First-principles data

monoclinic CuF2 (space group P21/c) was studied in HSE06, where its theoretical least direct gap equals 4.88 eV.

Within HSE06, LuS2 (space group P21/c) is found to have a theoretical least direct gap of 2.27 eV, a density of 6.89 g/cm³ and an energy above competing phases of 85 meV/atom.

BiLaMoO6 (space group Pcca) was studied in r²SCAN+U, where its theoretical least direct gap equals 2.80 eV.

SbTe4SI3 (space group P21/m) was studied in HSE06, where its theoretical least direct gap equals 1.35 eV.

TlSrI3 (space group Pnma) was studied in HSE06, where its theoretical least direct gap equals 4.19 eV.

K3NaO12Tc2W2 (space group P63/mmc) was studied in r²SCAN+rVV10, where its theoretical least direct gap equals 0.89 eV.

Within r²SCAN+rVV10, SrTe4Y2 (space group P2/m) is found to have a theoretical least direct gap of 0.99 eV.

Within HSE06, Ag2Cs2Te4Zr (space group C222) is found to have a theoretical least direct gap of 2.32 eV.

Within HSE06, Cu3LiSe4Zr (space group P-43m) is found to have a theoretical least direct gap of 2.92 eV.

O6Os2Ra (space group P-1) was studied in r²SCAN, where its theoretical least direct gap equals 0.49 eV.

Within r²SCAN+U, CrLa2O4 (space group I4/m) is found to have a theoretical least direct gap of 1.89 eV.

Br3ClK2Pd (space group Amm2) was studied in HSE06, where its theoretical least direct gap equals 2.52 eV.

Within r²SCAN+U, CoO4U (space group Imma) is found to have a theoretical least direct gap of 1.60 eV.

Within HSE06, CsNa2S4Ta (space group I-42m) is found to have a theoretical least direct gap of 3.56 eV.

OTeTh (space group P4/nmm) was studied in r²SCAN+D4, where its theoretical least direct gap equals 0.65 eV. When it is measured, the optical gap is 1.45 eV (at an unstated temperature, by optical absorption, on a single crystal).

Within HSE06, CaN4Nb2 (space group P2/c) is found to have a theoretical least direct gap of 2.58 eV.

BeSe2Zn (space group I-42d) was studied in HSE06, where its theoretical least direct gap equals 3.57 eV, its density equals 4.83 g/cm³ and its energy above competing phases equals 13 meV/atom.

Ag3O4V (space group I-42d) was studied in HSE06, where its theoretical least direct gap equals 2.33 eV.

Within r²SCAN, CuO3Si (space group Pmma) is found to have a theoretical least direct gap of 2.19 eV. When CuO3Si (dehydrated dioptase, R-3) is measured, the band gap is 3.52 eV (powder, 300 K, UV-VIS reflectance).

Cs2CrI4 (space group P-1) was studied in r²SCAN+rVV10, where its theoretical least direct gap equals 1.11 eV.

Within r²SCAN+U, VWO5 (space group P4/n) is found to have a theoretical least direct gap of 2.21 eV.

Within HSE06, BaBiCs (space group P63/mmc) is found to have a theoretical least direct gap of 0.93 eV.

Within HSE06, CuLi3S2 (space group Ibam) is found to have a theoretical least direct gap of 3.39 eV.

BrC3N (space group P21/m) was studied in HSE06, where its theoretical least direct gap equals 4.74 eV.